Calculated properties

formula  space group  system  lab value  theory  remark  result
Heusler InMnNi2  -  -  volume 14.01 Å³/atom (diffraction)  r2SCAN+D4  -  average volume per atom 13.6 A^3/atom
wurtzite AlN  P63mc  -  bulk modulus 211 GPa (wurtzite)  optB86b-vdW  -  bulk modulus B 198 GPa
molybdite (MoO3)  -  -  formation enthalpy -745.3 kJ/mol (298 K, Kubaschewski thermochemical tables)  RPBE  it relaxed far from the starting structure  E_form -1.81 eV atom⁻¹
rhombohedral perovskite AlLaO3  -  -  C11 337 GPa (Brillouin scattering and ultrasound), C12 151 GPa (Brillouin scattering and ultrasound), C13 93 GPa (Brillouin scattering and ultrasound)  HSEsol  -  effective isotropic shear modulus μ 107 GPa; E (polycrystalline average) 275 GPa; orientation-averaged Poisson's ratio 0.283; elastic constant C11 358 GPa; elastic constant C12 156 GPa; elastic constant C13 112 GPa
ErCl3  C2/m  -  -  RPBE  4f levels left out  calculated VBM–CBM gap 5.39 eV
AlPrO3  R-3c  -  volume 10.78 Å³/atom (diffraction)  RPBE  -  average volume per atom 11.3 A^3/atom
Bi2Cs3I6Cl3  P-3m1  on the r2SCAN+rVV10 structure  band gap 2.07 eV  HSE06 with spin-orbit coupling  -  calculated Eg (direct) 2.00 eV
cubic BaZrO3  Pm-3m  -  -  vdW-DF2  -  elastic constant C33 269 GPa; elastic constant C44 83.7 GPa; elastic constant C66 83.7 GPa
rock-salt CaSe  -  -  -  vdW-DF3-opt2  -  average volume per atom 25.5 A^3/atom
Ba2SmInTe5  Cmc21  -  volume 35.76 Å³/atom (153 K, diffraction)  SCAN  -  average volume per atom 37.3 A^3/atom
chalcopyrite-type ZnGeP2  -  -  -  LDA  -  elastic constant C33 139 GPa; elastic constant C44 70.1 GPa; elastic constant C66 69.8 GPa
Sr2Co2O5  Ima2  -  -  B3LYP  -  calculated VBM–CBM gap 2.76 eV
cubic Laves phase Zn2Hf  -  -  -  r²SCAN  -  magnetization M 0.36 μB/atom
In2La2BaS7  Pbam  -  -  r2SCAN+D4  -  E_form -1.85 eV atom⁻¹
rock-salt TiN  Fm-3m  -  a = 4.23 Å  revPBE+D3  -  length of lattice vector a 4.185 angstrom
Rh2Gd  Fd-3m  -  -  revPBE+D3  -  average volume per atom 17.2 A^3/atom
orthorhombic GaLaO3  Pnma  -  -  HSE06+D3  -  E_form -2.93 eV atom⁻¹
C15 Pt2Nd  -  -  a = 7.694 Å (diffraction)  B3LYP  -  length of lattice vector a 7.873 angstrom
Bi4Pb7Se13  C2/m  on the r2SCAN+rVV10 structure  band gap 0.29 eV (monoclinic)  G₀W₀@PBE  -  calculated VBM–CBM gap 0.85 eV
Ba4Cu3Ge20  Pm-3n  -  Debye temperature 258 K (clathrate, single crystal, single-crystal X-ray diffraction)  RPBE  -  longitudinal acoustic velocity (vL) 3.82 km/s; transverse sound velocity 2.04 km/s; Debye temperature TD 233 K
pseudo-hollandite Cr5TlSe8  -  -  a = 18.699, b = 3.594, c = 8.942 Å (diffraction, on the paper's own axes)  BEEF-vdW  -  length of lattice vector a 19.168 angstrom; cell parameter along the b axis 3.714 angstrom; c 9.178 angstrom; unit-cell angle β 105.25 °
wolframite NbInO4  -  on the r2SCAN structure  bulk modulus 179 GPa (powder, synchrotron X-ray diffraction under pressure)  RPA  -  bulk modulus B 194 GPa
Ta2Tl4S11  P-1  on the r2SCAN+rVV10 structure  -  G₀W₀@r2SCAN  -  calculated VBM–CBM gap 2.44 eV
In2Zn2S5  R3m  on the r2SCAN+rVV10 structure  band gap 2.5 eV (IIIa, 300 K, direct, E perpendicular to c, reflection)  LC-ωPBE  -  calculated VBM–CBM gap 5.32 eV